HSE06 gives pyrochlore lead pyrotantalate (Fd$\bar{3}$m) a calculated smallest direct gap of 2.66 eV and a calculated fundamental gap including spin–orbit effects of 2.56 eV.
r²SCAN predicts that ScTiN (Pnma) has a calculated band-gap energy of 0.00 eV.
HSE06 predicts that HgCdO$_{2}$ (C2/m) has a calculated band-gap energy of 1.96 eV.
In the lab, FePO4 (Pnma) shows an ordered moment of 4.15 μB (for Fe, at 2 K, by neutron diffraction, on a powder). r²SCAN+U gives iron phosphate (FePO$_{4}$) (Pbca) a largest site-resolved magnetic moment of 3.85 Bohr magnetons, a spontaneous magnetization of 0.00 T and an energy of the lowest non-ferromagnetic order relative to the ferromagnetic state of -17 meV per magnetic atom.
HSE06, as a correction to r²SCAN+rVV10 predicts that a (0001)-oriented K$_{2}$PbCr$_{2}$O$_{8}$ surface (R$\bar{3}$m) has a HSE06 ionisation potential (IP) of 5.58 eV and an EA (HSE06) of 1.94 eV.
r²SCAN gives Dy3Ni3Cu (Cmcm) a G of 22 GPa and an E of 62 GPa.
r²SCAN predicts that Pr$_{2}$Mn$_{4}$Co$_{13}$ (R3m) has a G of 43 GPa and an E of 116 GPa.
r²SCANh gives CdInAsS (R3m) a formation energy of -0.61 eV per atom.